Simulation summary

[HSE] TiTaMo4 [Cmmm, orthorhombic]: DOS within ~0.2 eV of E_F = 0.448 states/eV per atom
[GGA-PBEsol] ZnIn4As4S [R3m]: calculated band-gap energy = 0.00 eV
[r²SCAN] Pb3BeSSe3 [Cm, monoclinic]: m_h* (harmonic average over directions) = 0.773 mₑ, shear modulus (VRH average) = 12.41 GPa, E_VRH = 32.27 GPa, Poisson's ratio (Hill) = 0.299, aggregate compressional wave velocity V_P = 2.542 km s⁻¹
[HISS] K5AgO2Se [P4/mmm, tetragonal], lattice parameters set to K5AgO2Po values: effective mass of electrons = 0.59 mₑ
[HSE06+D3] HfS3 [Cmcm, orthorhombic], biaxial ε_∥ = +1%, (010) plane: cell length a = 5.126 angstrom, b = 18.38 angstrom, c = 3.614 angstrom, calculated density = 5.360 g/cm^3, mean nearest-neighbor separation = 2.316 angstrom, smallest first-neighbour distance of sulfur = 2.058 angstrom [experiment: unstrained HfS3 (P21/m): density 5.7 g/cm³]
[HISS] Rh4NiCu5 [P3m1, trigonal]: net magnetization = 0.48 Bohr magnetons per atom
[M06-SX] Hf4Rh4Sb3As [P-43m, cubic]: calculated band-gap energy = 1.54 eV
[PET-MAD-S 1.6+D3(BJ) (machine-learned potential)] Fr3HCl2 [P-3m1, trigonal]: average volume per atom = 38.7 Å^3/atom
[rVV10+SOC] NaUO4 [R-3m, rhombohedral], biaxial ε_∥ = +1.2%, (0001) plane: average volume per atom = 13.6 Å^3/atom [experiment: unstrained NaUO4 (R-3m): volume 13.28 Å³/atom (diffraction)]
[rigid-ion Morse (force field)] ZrO2 [Pbcn, orthorhombic]: average volume per atom = 12.6 Å^3/atom [experiment: ZrO2 (P21/c): volume 11.70 Å³/atom (diffraction)]
[rigid-ion Morse (force field)] NiAs-type BaO, biaxial ε_∥ = -1%, (10-10) plane: average volume per atom = 20.7 Å^3/atom
[rSCAN] LaCuAl [P-6m2, hexagonal]: formation energy = -0.33 eV atom⁻¹
[r²SCAN] ZrWSn2S8 [C2/m, monoclinic]: average volume per atom = 23.6 Å^3/atom
[GGA-PBEsol] In4AlAsSb4 [R3m, rhombohedral], biaxial ε_∥ = -1%, (0001) plane: average volume per atom = 31.8 Å^3/atom
[SCAN] Ni4AgAl5 [P4/mmm, tetragonal] (remark: doubtful: it includes the strain energy of another functional's geometry): formation energy = -0.66 eV atom⁻¹
[GFN1-xTB (tight binding)] WNb2S6 [P-6m2, hexagonal], 1 GPa (remark: doubtful: it relaxed to a cell whose proportions differ from the given one's by over 8%): average volume per atom = 16.4 Å^3/atom
[r²SCAN] Ru3PtNiAl5 [P4mm, tetragonal], +1.5% [001]/[100] shear strain: mean nearest-neighbor separation = 2.541 angstrom, smallest first-neighbour distance of platinum = 2.646 angstrom, first-shell Pt bond distance (max.) = 3.004 angstrom
[HSE] B6NSb5 [Pmm2, orthorhombic] (remark: doubtful: the k-points may have missed a band edge, or a crossing of bands): calculated min. direct gap = 0.153 eV
[HSE] Ti5NbIr6 [Immm, orthorhombic]: average volume per atom = 14.8 Å^3/atom
[GGA-PBEsol] Hg6TeS3Se2, freestanding sheet, biaxially strained in plane by +0.8%: effective mass of electrons = 0.21 mₑ
[HSE] Lu2AsO2 [I4/mmm, tetragonal]: minimum optical phonon frequency ω_min at the Γ point (imaginary modes negative) = 55.50 cm^-1
[SOGGA] RhNi3Cu3Al [R3m, rhombohedral] (remark: doubtful: it includes the strain energy of another functional's geometry): formation energy = -0.08 eV atom⁻¹
[r²SCAN] Hf2TiO5 [Cmc21, orthorhombic], 8 GPa (remark: doubtful: the cell's symmetry or starting geometry may have kept it from a lower structure): first-shell Hf bond distance (max.) = 2.213 angstrom, change in cell volume = -6.857 %
[optB88-vdW] MnH2 [I4/mmm, tetragonal] (remark: not the ground state): maximum spin magnetic moment on a single atom = 2.097 Bohr magnetons